Simulation summary

formula & space group & system & theory & calculated band gap [eV] & observed \\
\hline
Sr7Ge2Te3 & C2/m & - & DFT-HSE06 & 0.46 & - \\
Y2AgAuO4 & P-6m2 & - & DFT-HSE06 & 3.44 & - \\
LiVO3 & P21/c & - & r2SCAN+U & 3.50 & LiVO3 (C2/c): band gap = 3.1 eV (powder, 295 K, diffuse reflectance) \\
Tl4TiS4 & P21/c & - & DFT-HSE06 & 2.94 & - \\
Ni-diopside (CaNiSi2O6) & - & - & DFT-HSE06 & 5.98 & - \\
hexagonal Ge2Sb2Te5 & P-3m1 & - & DFT-HSE06 & 0.56 & optical gap = 0.5 eV (hexagonal) \\
H6Si2C2O3 & C2 & - & r2SCAN+rVV10 & 6.13 & - \\
Ac4O5S & P-3m1 & - & DFT-HSE06 & 4.33 & - \\
LaYO3 & R-3 & - & DFT-HSE06 & 5.46 & - \\
α-LiAlO2 & R-3m & - & DFT-r2SCAN & 7.50 & - \\
LiMgScTeO6 & P1 & - & DFT-HSE06 & 5.29 & - \\
V6Ni16Si7B & Fm-3m & no spin & DFT-r2SCAN & 0.00 & - \\